{"compound": "CsAgO2", "space_group": "Cmcm", "method": "DD-r2SCANH with spin-orbit coupling", "computed bandgap energy [eV]": 3.87}
{"compound": "Mg2InO2(BO3)", "space_group": "Cmc21", "method": "DFT (r2SCAN)", "computed bandgap energy [eV]": 3.55}
{"compound": "Sn3Ge2Br8", "space_group": "P-3m1", "method": "hybrid DFT (HSE06)", "computed bandgap energy [eV]": 0.44}
{"compound": "HfGeTe4", "space_group": "Cmc21", "method": "hybrid DFT (HSE06)", "computed bandgap energy [eV]": 0.78, "lab value": "optical gap = 0.6 eV (assuming an indirect gap, at room temperature, from a Tauc plot of absorption)"}
{"compound": "SrLa2F8", "space_group": "P4/mmm", "method": "r2SCANh", "computed bandgap energy [eV]": 8.60}
{"compound": "Sr2AsBr", "space_group": "R-3m", "method": "DFT-PBE", "computed bandgap energy [eV]": 1.37}
{"compound": "Cs2Sn2O3", "space_group": "Pnma", "method": "HSEsol", "computed bandgap energy [eV]": 3.39}
{"compound": "orthorhombic perovskite sodium antimonate", "method": "GW (G0W0 from HSE06)", "computed bandgap energy [eV]": 4.25, "lab value": "NaSbO3 (ilmenite, R-3): band gap = 3.6 eV"}
{"compound": "TiOSe", "space_group": "P4/nmm", "method": "r2SCAN+rVV10", "computed bandgap energy [eV]": 0.60}
{"compound": "Cs2NaAgBr6", "space_group": "I4/mmm", "method": "HSEsol", "computed bandgap energy [eV]": 0.92}
{"compound": "cubic fluoroperovskite sodium trifluoroberyllate", "method": "hybrid DFT (HSE06)", "computed bandgap energy [eV]": 10.21}
{"compound": "Ba3Rh4Sn4", "space_group": "I-43m", "method": "DFT-PBE", "computed bandgap energy [eV]": 0.00}
{"compound": "(CNCl)(CCl4)", "space_group": "P21/m", "method": "DFT (r2SCAN)", "computed bandgap energy [eV]": 4.74}
{"compound": "magnesium acetylide (MgC2)", "space_group": "P42/mnm", "method": "hybrid DFT (HSE06)", "computed bandgap energy [eV]": 3.79}
{"compound": "Nb7Fe3B8", "space_group": "P6/mmm", "method": "DFT-PBE", "computed bandgap energy [eV]": 0.00}
{"compound": "La2SnTe3", "space_group": "P-4m2", "method": "hybrid DFT (HSE06)", "computed bandgap energy [eV]": 0.23}